HSE06 gives NaVO3 (sodium metavanadate) (space group P4mm, No. 99) a computed smallest valence-to-conduction band separation at the same k-point of 2.31 eV. As measured, NaVO3 (C2/c) has a band gap of 3.1 eV (powder, 295 K, diffuse reflectance). r2SCAN+rVV10 predicts that Nb3CsS6 (space group P-62m, No. 189) has a largest local moment of 0.13 Bohr magnetons, a μ0M of 0.03 T and a magnitude of the spin polarisation P at the Fermi energy of 30 %. r2SCAN+U gives NaMnCl3 (space group I-4) a mean atomic volume of 27.9 A^3/atom. In the lab, NaMnCl3 (R-3) shows a volume of 23.36 Å³/atom (diffraction). r2SCAN predicts that Ag2FeIO6 (space group P21/c) has a net magnetization of 0.00 Bohr magnetons per atom. HSE06 predicts that BiOI (bismuth oxyiodide) (space group R-3m, No. 166) has a computed smallest valence-to-conduction band separation at the same k-point of 2.77 eV. In experiments on BiOI (P4/nmm), the smallest direct gap is 1.94 eV (298 K, optical absorption). r2SCAN gives MnMgNa2Se4 (space group C2/m, No. 12) a formation energy per atom of -1.09 eV per atom. r2SCAN gives Bi2MnSc (space group Pmma, No. 51) a mean atomic volume of 26.2 A^3/atom. HSE06 gives Cs3AuO (space group P63/mmc) a computed smallest valence-to-conduction band separation at the same k-point of 2.44 eV.